Task: estimate the r2SCAN+rVV10 result for RbCuSe [P63/mmc].
Answer: volume 25.5 Å³/atom

Measurements on O12TeTl6 (R-3) find a volume of 13.32 Å³/atom (diffraction).
Task: estimate the r2SCAN result for O$_{12}$TeTl$_6$ [R-3].
Answer: volume 13.6 Å³/atom

Task: estimate the r2SCAN+rVV10 result for Cs4Hf2OF12 [P1].
Answer: volume 18.6 Å³/atom

Task: estimate the r2SCAN result for Ge$_4$Hf$_4$O$_{20}$PbSr$_3$ [P2].
Answer: volume 14.0 Å³/atom

Q: What does r2SCAN give for BaCsP [F-43m]?
A: The volume is 41.9 Å³/atom.

Q: What does r2SCAN give for Ca8MgNiPtCd [Imm2]?
A: The volume is 30.2 Å³/atom.

Q: What does r2SCAN give for BeCs$_2$O$_4$Ti [F-43m]?
A: The volume is 16.3 Å³/atom.

Q: What does r2SCAN+U give for Cr3TiO6 [P1]?
A: The volume is 10.0 Å³/atom.

Task: estimate the r2SCAN+rVV10 result for BiCs [P2$_1$/c].
Answer: volume 48.2 Å³/atom

Q: What does rev-vdW-DF2 give for AsF$_3$Pb$_3$ [P3m1]?
A: The volume is 22.7 Å³/atom.

Q: What does r2SCAN give for Sc4ZnAl3 [R-3m]?
A: The volume is 19.0 Å³/atom.

Task: estimate the r2SCAN result for Tb4Sc3Se7 [R-3m].
Answer: volume 22.4 Å³/atom